DFT results

Hf3Ge2 [P4/mbm, tetragonal] by r²SCAN+D3 -> lattice constant a 7.087 Å, lattice constant c 3.683 Å; vs expt.: a = 7.06, c = 3.72 Å (U3Si2 type)
manganese orthosilicate (Mn2SiO4) [Pnma, orthorhombic] by r²SCAN+rVV10 -> lattice constant a 10.467 Å, lattice constant b 6.233 Å, lattice constant c 4.882 Å; vs expt.: a = 10.599, b = 6.253, c = 4.901 Å (neutron powder diffraction, on the paper's own axes)
zirconium triiodide (ZrI3) [Pmmn, orthorhombic] by HSE06 -> lattice constant a 6.706 Å, lattice constant b 13.702 Å, lattice constant c 7.987 Å; vs expt.: a = 6.679, b = 12.594, c = 7.292 Å (293 K, diffraction, on the paper's own axes)
boron antimonide (BSb) [F-43m, cubic] by r²SCAN+rVV10 -> lattice constant a 5.235 Å
V2ZnBa2O8 [P21/c, monoclinic] by MS2 -> lattice constant a 7.953 Å, lattice constant b 16.138 Å, lattice constant c 6.143 Å, cell angle β 90.43 degrees
Bi2Cs3I6Cl3 [P-3m1, trigonal] by PBE0 -> lattice constant a 8.376 Å, lattice constant c 10.208 Å; vs expt.: a = 8.244, c = 10.034 Å (trigonal layered <111> halide perovskite, 300 K, synchrotron powder XRD refinement)
rubidium-intercalated graphite (RbC8) by rev-vdW-DF2 -> lattice constant a 4.964 Å, lattice constant b 8.598 Å, lattice constant c 22.531 Å; vs expt.: a = 4.94, c = 22.73 Å (KC8 type, on the paper's own axes)
alpha-Sn2Pd by vdW-DF3-opt2 -> lattice constant a 6.546 Å, lattice constant c 24.666 Å; vs expt.: a = 6.492, c = 24.363 Å (tetragonal, powder XRD)
rock-salt SnTe [Fm-3m] by r²SCAN+D3 -> lattice constant a 6.327 Å; vs expt.: a = 6.321 Å (rock salt, powder X-ray diffraction)
MnIrSn [F-43m] by optB86b-vdW -> lattice constant a 6.104 Å; vs expt.: a = 6.182 Å (diffraction)
P2Se5 [P21/c] by r²SCAN-L -> lattice constant a 7.061 Å, lattice constant b 21.019 Å, lattice constant c 5.937 Å, cell angle β 113.96 degrees
mercurous chloride (HgCl) [I4/mmm, tetragonal] by revPBE+D3 -> lattice constant a 4.474 Å, lattice constant c 11.024 Å; vs expt.: a = 4.46, c = 10.91 Å (HgCl type)
PdCs2Se8 [I41/acd, tetragonal] by vdW-DF2 -> lattice constant a 15.619 Å, lattice constant c 13.484 Å
layered lithium cobalt oxide [R-3m, rhombohedral] by B3LYP -> lattice constant a 2.828 Å, lattice constant c 14.112 Å; vs expt.: a = 2.813, c = 14.042 Å (layered R-3m, polycrystal, powder XRD Rietveld)
Cr3B4 [Immm, orthorhombic] by B3LYP -> lattice constant a 2.936 Å, lattice constant b 3.177 Å, lattice constant c 13.000 Å; vs expt.: a = 2.949, b = 2.992 Å (powder, X-ray diffraction, on the paper's own axes)
tetragonal Na3SbS4 [P-421c] by LAK -> lattice constant a 7.131 Å, lattice constant c 7.437 Å; vs expt.: a = 7.16, c = 7.291 Å (tetragonal, powder, structural analysis from earlier work)
In2HgTe4 [I-42m, tetragonal] by B3LYP -> lattice constant a 6.407 Å, lattice constant c 13.224 Å; vs expt.: a = 6.186, c = 12.37 Å (defect stannite)
shandite-type Sn2Co3S2 by PBE -> lattice constant a 5.391 Å, lattice constant c 13.165 Å; vs expt.: a = 5.357, c = 13.127 Å (diffraction)
C15 Fe2Y [Fd-3m, cubic] by r²SCAN+rVV10 -> lattice constant a 7.326 Å; vs expt.: a = 7.357 Å (Laves phase, X-ray powder diffraction)
hexagonal holmium manganite [P63cm, hexagonal] by PBE -> lattice constant a 6.122 Å, lattice constant c 11.483 Å; vs expt.: a = 6.134, c = 11.41 Å (hexagonal, LuMnO3 type, prepared at 1400 °C, air-quenched)
rock-salt RbI [Fm-3m] by r²SCAN+rVV10 -> lattice constant a 7.303 Å; vs expt.: a = 7.32 Å (rocksalt)
MnP-type PtGe [Pnma] by r²SCAN0 -> lattice constant a 5.736 Å, lattice constant b 3.666 Å, lattice constant c 6.089 Å; vs expt.: a = 5.75, b = 3.72, c = 6.11 Å (powder, X-ray diffraction, on the paper's own axes)
Au2Y [I4/mmm, tetragonal] by HSE06 -> lattice constant a 3.731 Å, lattice constant c 9.021 Å; vs expt.: a = 3.691, c = 8.959 Å (MoSi2 type)
orthorhombic perovskite OsNaO3 by PBEsol -> lattice constant a 5.364 Å, lattice constant b 7.544 Å, lattice constant c 5.312 Å; vs expt.: a = 5.384, b = 7.58, c = 5.328 Å (synchrotron powder XRD, on the paper's own axes)
Pt5Se4 [P21/c] by r²SCAN -> lattice constant a 6.622 Å, lattice constant b 4.648 Å, lattice constant c 11.210 Å, cell angle β 101.60 degrees; vs expt.: a = 6.584, b = 4.602, c = 11.1 Å (single crystal, X-ray diffraction, on the paper's own axes)
cubic double perovskite barium magnesium tungstate by BEEF-vdW -> lattice constant a 8.203 Å; vs expt.: a = 8.112 Å (single crystal, 300 K, single-crystal X-ray diffraction)
Cr2AlC MAX phase [P63/mmc] by RPBE -> lattice constant a 2.869 Å, lattice constant c 12.818 Å; vs expt.: a = 2.86, c = 12.8 Å
AlB2-type CrB2 [P6/mmm] by PBE+D3 -> lattice constant a 2.932 Å, lattice constant c 3.010 Å; vs expt.: a = 2.969 Å (hexagonal)
NaCl-type ytterbium telluride by r²SCAN -> lattice constant a 6.275 Å; vs expt.: a = 6.36 Å
manganese phosphorus triselenide (MnPSe3) [R-3, rhombohedral] by r²SCAN+rVV10 -> lattice constant a 6.354 Å, lattice constant c 20.072 Å; vs expt.: a = 6.38 Å
Lu5Sn3 [P63/mcm] by PBE0 -> lattice constant a 8.753 Å, lattice constant c 6.392 Å
CrPdO2 [R-3m, rhombohedral] by r²SCAN+rVV10 -> lattice constant a 2.902 Å, lattice constant c 18.157 Å; vs expt.: a = 2.923, c = 18.093 Å (delafossite, 300 K, hexagonal setting, synchrotron X-ray powder diffraction)